Computed values

InLuS2 in R3m, on the lattice of LuInSe2 | HSE06 | theoretical Eg^dir: 2.706 eV
KGaS3 in Cmc21 | HSE06 | theoretical Eg^dir: 1.745 eV
CdBeSe2 in Cm, -2.25% biaxial strain in the (010) plane | r²SCAN | theoretical Eg^dir: 2.296 eV
2H-WTe2, +1% uniaxial strain along [0001] | r2SCAN+rVV10 | theoretical Eg^dir: 1.078 eV
MgCaK2F6 in Fm-3m | r²SCAN | theoretical Eg^dir: 7.701 eV
BaSrGa4O8 in P-31m, on the lattice of BaSrAl4O8 | HSE06 | theoretical Eg^dir: 4.918 eV
ordered PbS0.25Se0.5Te0.25 in R3m, at 6 GPa | DD-r2SCANH | theoretical Eg^dir: 0.586 eV
Pb3S2Se in C2/c | HSE06 | theoretical Eg^dir: 0.850 eV
Mg2CaSb2O8 in P-3 | DD-RSH-CAM | theoretical Eg^dir: 6.612 eV
ordered Cs0.5Rb0.5In0.5Ga0.5O2 in I-4, at 6 GPa | HSE06 | theoretical Eg^dir: 4.199 eV
Mo2ZrO8 in Pmn2_1, +1.6% biaxial strain in the (001) plane | B1WC | theoretical Eg^dir: 4.745 eV
TiHf2GeO8 in Cmmm, on the lattice of Hf2SnGeO8 | DD-PBE0 | theoretical Eg^dir: 3.434 eV
h-BN in P6_3/mmc, +2.4% shear strain between [11-20] and [0001] | GW (G₀W₀@r2SCAN) | theoretical Eg^dir: 6.549 eV [observed: BN (hexagonal (layered), P63/mmc): smallest direct gap = 6.42 eV (film, 300 K, photocurrent excitation spectroscopy)]
MgSrO2 in P4/nmm, on the lattice of BaMgO2 | DD-r2SCANH | theoretical Eg^dir: 5.863 eV
CuNaSe in Cmcm, at 6 GPa | HSE06 | theoretical Eg^dir: 2.946 eV
PbO in P2_13 | LDA | theoretical Eg^dir: 2.251 eV [observed: PbO (P4/nmm): smallest direct gap = 2.84 eV (300 K, optical absorption)]
SiS2 in P42/mnm | HSEsol | theoretical Eg^dir: 0.797 eV
ordered Ga0.4Al0.6N in I4/mmm, at 8 GPa | PBE0 | theoretical Eg^dir: 5.324 eV [observed: Ga0.4Al0.6N (alloy, P63mc): band gap = 5.0 eV (film, 10 K, band-edge photoluminescence peak)]
In2K3I5 in I4/mmm | HSE06 | theoretical Eg^dir: 2.345 eV
TaPb2ScO6 in Amm2 | SCAN | theoretical Eg^dir: 3.230 eV
Mg4HgS2Se3 in R3m, +1.2% shear strain between [11-20] and [0001] | BEEF-vdW | theoretical Eg^dir: 0.855 eV
α-ZnP2, +4.5% shear strain between [001] and [100] | HSE06 | theoretical Eg^dir: 2.320 eV [observed: unstrained ZnP2 (P41212): smallest direct gap = 2.46 eV (optical spectra)]
GaAu2BS4 in I-4 | mTASK | theoretical Eg^dir: 1.655 eV
SnCaAg2Cl6 in R3 | AK13 | theoretical Eg^dir: 4.353 eV